Calculated properties

r2SCANh gives Na$_{2}$AlGaS$_{4}$ (space group I-42m) a calculated band gap E$_{g}$ of 4.3 eV.
HSE predicts that rhombohedral BiFeO$_{3}$ (space group R3c) has a calculated band gap E$_{g}$ of 3.5 eV.
vdW-DF3-opt2 predicts that ZrNi6Si4 (space group P-6m2) has a calculated band gap E$_{g}$ of 0.0 eV.
HSEsol gives InGa$_{4}$P$_{5}$ (space group I-4m2) (same cell size and shape as InGa$_{4}$As$_{5}$) a calculated band gap E$_{g}$ of 1.4 eV.
HSE gives AlGa3P2Sb2 (space group C2) (-3% biaxial strain in the (100) plane, other dimensions held) a calculated band gap E$_{g}$ of 1.7 eV.
GGA-PBEsol gives CaBi$_{2}$O$_{6}$ (space group P-31m) (-0.5% (0001) biaxial strain) a calculated band gap E$_{g}$ of 1.2 eV.
GGA-PBEsol gives CaLaRh$_{2}$ (space group Fm-3m) a calculated band gap E$_{g}$ of 0.0 eV.
HSE gives Ga$_{6}$NPSb$_{4}$ (space group Pmm2) a calculated band gap E$_{g}$ of 0.0 eV.
HSE gives ZrNb$_{2}$C$_{2}$ (space group R-3m) (same cell size and shape as TaNb$_{2}$C$_{2}$) a calculated band gap E$_{g}$ of 0.0 eV.
HSE gives TiAlSb (space group P4/nmm) (same cell size and shape as TiGaSb) a calculated band gap E$_{g}$ of 0.0 eV.
WC predicts that FeBe$_{3}$ (space group P4/mmm) (remark: not the ground state) has a calculated band gap E$_{g}$ of 0.0 eV.
DD-r2SCANH predicts that Mg$_{2}$GeO$_{4}$ (space group Fd-3m) has a calculated band gap E$_{g}$ of 7.1 eV. When Mg2GeO4 (spinel, Fd-3m) is measured, the optical gap is 5.1 eV (film, spectroscopic ellipsometry).
HSE gives ScIrRhGa (space group F-43m) a calculated band gap E$_{g}$ of 0.0 eV.
HSE gives La$_{5}$YAu$_{4}$Cd$_{2}$ (space group I4mm) a calculated band gap E$_{g}$ of 0.0 eV.
rev-vdW-DF2 predicts that rhombohedral GeS2Zn (space group R3m) has a calculated band gap E$_{g}$ of 1.3 eV.
evGW0@r2SCAN predicts that Sc$_{2}$InGaN$_{4}$ (space group P3m1) has a calculated band gap E$_{g}$ of 2.5 eV.
r²SCAN predicts that Rb$_{2}$Li$_{4}$PSb (space group Pmm2) (same cell size and shape as Cs$_{2}$Li$_{4}$PSb) has a calculated band gap E$_{g}$ of 0.7 eV.
mBEEF gives seifertite (SiO$_{2}$) (space group Pbcn) a calculated band gap E$_{g}$ of 6.8 eV. Experiment gives SiO2 (quartz, P3121) a band gap of 9.0 eV (approximate).
HSE06+D3 predicts that Pb2CdI6 (space group P-31m) (-2.25% biaxial strain in the (0001) plane, other dimensions held) has a calculated band gap E$_{g}$ of 3.1 eV.
PBEsol+D3(BJ) gives SrPb$_{2}$Br$_{5}$Cl (space group Cm) a calculated band gap E$_{g}$ of 3.3 eV.
HSE12s predicts that VTe$_{2}$ (space group P6$_{3}$mc) has a calculated band gap E$_{g}$ of 0.0 eV.
r2SCAN+D3(BJ) predicts that CdAlCl4 (space group P-1) has a calculated band gap E$_{g}$ of 3.4 eV.
B1WC predicts that AgCNS (space group R3m) has a calculated band gap E$_{g}$ of 3.4 eV. When AgCNS (C2/c) is measured, the band gap is 3.4 eV (powder, nanostructure, diffuse reflectance).
optB86b-vdW predicts that K$_{2}$Ag$_{2}$ThS$_{4}$ (space group C2/m) has a calculated band gap E$_{g}$ of 1.5 eV.
HSE gives InSb (space group P2$_{1}$/m) a calculated band gap E$_{g}$ of 0.0 eV. In experiments on InSb (zincblende, F-43m), the band gap is 0.18 eV (298 K).
HSE gives MgZn$_{3}$S$_{2}$Te$_{2}$ (space group C2) (+0.8% uniaxial strain parallel to [100]) a calculated band gap E$_{g}$ of 2.6 eV.
HISS+SOC gives Ag$_{2}$InGaSeTe$_{3}$ (space group P1) (pressurized to 6 GPa) a calculated band gap E$_{g}$ of 1.6 eV.
rev-vdW-DF2 predicts that AgAlSe2 (space group P3m1) has a calculated band gap E$_{g}$ of 0.8 eV. In experiments on AgAlSe2 (chalcopyrite, I-42d), the band gap is 2.55 eV.
DFT-LDA gives Mg$_{4}$ZnO$_{5}$ (space group I4/m) a calculated band gap E$_{g}$ of 3.6 eV.
GGA-PBEsol gives LaCoGe (space group P4/nmm) (remark: doubtful: it relaxed to a cell whose proportions differ from the given one's by over 8%) a calculated band gap E$_{g}$ of 0.0 eV.
DD-r2SCANH gives FrGe$_{2}$F$_{5}$ (space group I4/mmm) a calculated band gap E$_{g}$ of 5.2 eV.
r²SCAN gives KY$_{2}$NbO$_{6}$ (space group C2/m) (same cell size and shape as KLa$_{2}$NbO$_{6}$) a calculated band gap E$_{g}$ of 4.1 eV.